| Compound | Space group | Method | Average volume per atom [A^3/atom] | experiment |
|---|---|---|---|---|
| SrNi3Ge2 | P6_3/mmc | SevenNet-0 (machine-learned potential) | 17 | - |
| Sc6Sn2N | Fm-3m | PBEsol | 19 | - |
| SrCaCo4Ga3B | C2 | r2SCAN | 16 | - |
| Rh2CoSn | I4/mmm | PBEsol | 14 | - |
| KAgF3 | Pm-3m | LDA | 15 | KAgF3 (Cmmm): volume 16.10 Å³/atom (diffraction) |
| layered perovskite Sr2RuO4 | - | r2SCAN | 14 | volume 13.75 Å³/atom (diffraction) |
| Mn | Cmcm | PET-MAD-S 1.6 (machine-learned potential) | 10 | Mn (I-43m): volume 12.21 Å³/atom (298 K, diffraction) |
| BaPtZn | P-6m2 | MACE-MPA-0 (machine-learned potential) | 27 | - |
| Ba2TiSnO6 | Fm-3m | WC | 13 | - |
| TaMoRh8 | Cmmm | vdW-DF-cx | 14 | - |
| La2Sc2HfZrPt4 | C222 | vdW-DF-cx | 22 | - |
| Ni2GaSi | P4/mmm | r2SCAN | 11 | - |
| LuOH | R-3m | r2SCAN+rVV10 | 12 | - |
| La3Y2Sc4Ga6 | F222 | PET-MAD-S 1.6 (machine-learned potential) | 25 | - |
| Zr5TaIr2 | P-4m2 | PBEsol | 19 | - |
| ScVO3 | R-3 | r2SCAN | 11 | - |
| SnGeO4 | Cmmm | PBEsol | 11 | - |
| Nb5MoC6 | P-62m | r2SCAN | 11 | - |
| LaB7C | P-6m2 | r2SCAN | 15 | - |
| LiAuS2 | C2/m | BEEF-vdW | 20 | - |
| La2NTe | P4/nmm | WC | 26 | - |
| MgIn3Sn2 | Cmmm | r2SCAN | 26 | - |
| Hf2SiGe | P4/mmm | PBEsol | 19 | - |
| Sr6Te5Se | C2/m | HSE06 | 36 | - |
| LuInO3 | Pnma | r2SCAN+D4 | 13 | - |
| Cd2Hg3Te5 | Imm2 | PBEsol | 34 | - |
| A15 Mo3Si | Pm-3n | HSE06 | 14 | volume 14.58 Å³/atom (diffraction) |
| CuAlSeS | P-4 | PET-MAD-S 1.6+D3(BJ) (machine-learned potential) | 20 | - |
| In4GaScN6 | Pmm2 | PBEsol | 14 | - |
| Mg6Pt2Ag | P-3m1 | PBEsol | 17 | - |
| TiNb2Co4Ag | C2/m | PET-OMat-S (machine-learned potential) | 14 | - |
| Ba2HgSbBi | Cmc2_1 | PBEsol | 37 | - |